crystal, symmetry, case, measured, theory, remark, result
ScIn2N3, Immm, "neutral indium vacancy, 30 atoms per supercell, pure elements as reference", -, vdW-DF-C09, doubtful: it includes the strain energy of another functional's geometry, defect formation energy 4.59 eV
Mn2Ge, -, "thin film exposing the (10-10) face, film thickness ~14 Å", -, BEEF-vdW, -, N(E) within ~0.2 eV of E_F 0.948 states/eV per atom; spin polarisation of the electronic states near the Fermi level -18.38 %; highest spin magnetic moment among all atomic sites 3.499 μ_B
(010)-oriented Au3In2Bi surface, Cmcm, film thickness 11.5 Å, -, GAM, -, vacuum work function 3.86 eV
(001)-oriented Sr2CrN3 surface, P-1, film thickness 18.1 Å, -, DFT (LDA), -, ionization potential (IP) 3.53 eV
BaCrP2O7, P-1, "neutral oxygen vacancy (site 6 of 7), 44-site supercell", -, HSE12s, -, computed largest gap near E_F 4.813 eV; computed gap between the highest occupied and lowest unoccupied levels 4.813 eV; net magnetic moment of the simulation cell (spin only) 16 μ_B; highest spin magnetic moment among all atomic sites 3.394 μ_B
6R-TaSe2, R3m, "palladium substituting for tantalum (site 2 of 2), sublattice concentration 1/8", -, HSE06+D3(BJ), -, N(E) within ~0.4 eV of E_F 0.250 states/eV per atom
CsBC4N4, C2/c, -, -, hybrid DFT (HSE06), doubtful: the cell isn't fully relaxed, computed largest gap near E_F 8.155 eV; computed gap between the highest occupied and lowest unoccupied levels 8.155 eV
(11-20)-oriented NaTbS2 surface, R-3m, film thickness 4.0 Å, -, DFT (PBEsol), -, mean nearest-neighbour distance 2.597 Å; z_max − z_min of the slab's atomic positions 2.101 Å; minimum atomic pair distance r_min 2.549 Å
(100)-oriented V2Sn surface, I4/mmm, film thickness 8.1 Å, -, DFT (r2SCAN), -, vacuum work function 3.79 eV
(100)-oriented MnCo surface, Pmma, film thickness 9.7 Å, -, PBEsol+DMFT, -, maximum dynamically screened moment of a d shell in the paramagnetic state 1.664 μ_B; maximum equal-time d-shell moment 2.630 μ_B; m*/m_band 2.103
(110)-oriented Cs2MnBr6 surface, Fm-3m, film thickness 11.2 Å, -, DFT (r2SCAN), -, surface energy per unit area 0.12 J m-2
Ba2CaRuO6, Fm-3m, -, -, DFT (PBEsol), not the ground state, volume per atom 14.2 Å3/atom
SrAl4O7, C2/c, "tantalum substituting for aluminum (site 2 of 2), sublattice concentration 1/8", "SrAl4O7 (C2/c): optical gap = 5.11 eV (powder, doped with 15% Dy3+, combustion synthesis, UV absorption)", vdW-DF3-opt1, -, computed largest gap near E_F 2.647 eV; computed gap between the highest occupied and lowest unoccupied levels 1.346 eV
hexagonal CdTe, -, -, "CdTe (P63mc): band gap = 1.47 eV (film, UV-Vis absorption)", hybrid DFT (HSE06), -, computed largest gap near E_F 1.609 eV; computed gap between the highest occupied and lowest unoccupied levels 1.609 eV
ZrCuGaSe3, Cmcm, -, -, DFT (PBEsol), -, formation energy -0.79 eV/atom
Y2PdAuAl4, Amm2, "neutral yttrium vacancy (next to 10 Al, 2 Au, 3 Pd and 2 Y), 32 atoms per supercell, pure elements as reference", -, rev-vdW-DF2, doubtful: it includes the strain energy of another functional's geometry, defect formation energy 3.17 eV
Sr4In2N, I41/amd, "B substituting for N, 1 in 4", -, DFT (r2SCAN), "doubtful: a missing or small moment may come from starting with too little spin, or none", ΔE_sub 4.78 eV
YScN2, C2/m, -, -, DFT (r2SCAN), -, unit cell dimension a 5.772 Å; unit-cell parameter b 10.02 Å; c 5.754 Å; density ρ 5.130 g/cm3; mean nearest-neighbour distance 2.302 Å; conventional-cell β 109.1 degrees
Co2Ni3, R-3m, -, -, PET-OMat-S (machine-learned potential), -, formation energy 0.00 eV/atom
LaVO4, P21/c, "P substituting for V, 25% P", "LaVO4 (P21/c): optical gap = 3.4 eV (roughly, from a Tauc plot that assumes an indirect gap, at room temperature, by diffuse reflectance, on a polycrystal)", DFT (r2SCAN), -, computed largest gap near E_F 3.804 eV; computed gap between the highest occupied and lowest unoccupied levels 3.804 eV
Sn2Ge3Si3, Amm2, "lead substituting for tin, sublattice concentration 1/8", -, hybrid DFT (HSE06), -, computed largest gap near E_F 0.373 eV; computed gap between the highest occupied and lowest unoccupied levels 0.373 eV
Au4CuInSn6, R3, "neutral tin vacancy (site 1 of 2), 24-site supercell", -, r2SCAN+SOC, -, N(E) within ~0.4 eV of E_F 0.376 states/eV per atom
(10-10)-oriented In3PAs2 surface, P-3m1, film thickness 13.7 Å, -, hybrid DFT (HSE06), -, vacuum work function 4.59 eV
Sn2TiO4, P4_2/mbc, "molybdenum substituting for tin, sublattice concentration 1/8", -, DFT (PBEsol), doubtful, ΔE_sub 2.77 eV
Pt4Au, C2/m, -, -, HISS, -, computed band-gap energy 0.00 eV
Na4CoO4, P-1, "neutral sodium vacancy (site 1 of 4), 36-site supercell", -, DFT (PBEsol), not the ground state, net magnetic moment of the simulation cell (spin only) 19 μ_B; highest spin magnetic moment among all atomic sites 2.900 μ_B
SrSi2-type BaSi2, -, "tellurium substituting for silicon, sublattice concentration 1/16", -, AM05, -, computed gap between the highest occupied and lowest unoccupied levels 0.000 eV
wurtz-stannite MgCu2SiSe4, -, "boron substituting for silicon, sublattice concentration 1/4", -, DFT (PBEsol), -, ΔE_sub 1.17 eV
La8Sn5P, I-4, "antimony substituting for tin (site 1 of 2), sublattice concentration 1/10", -, r2SCAN+SOC, -, ΔE_sub -0.96 eV
(010)-oriented BaIn surface, Cmcm, film thickness 6.2 Å, -, DFT (r2SCAN), -, mean nearest-neighbour distance 3.367 Å; z_max − z_min of the slab's atomic positions 4.636 Å; minimum atomic pair distance r_min 3.203 Å
(110)-oriented Mn2FeSn surface, F-43m, film thickness 4.2 Å, -, HISS, doubtful: it includes the strain energy of another functional's geometry, surface energy per unit area 0.31 J m-2
Mg6Pt2Ag, P-3m1, "(10-10) surface, 15.9 Å film", -, WC, -, computed band-gap energy 0.00 eV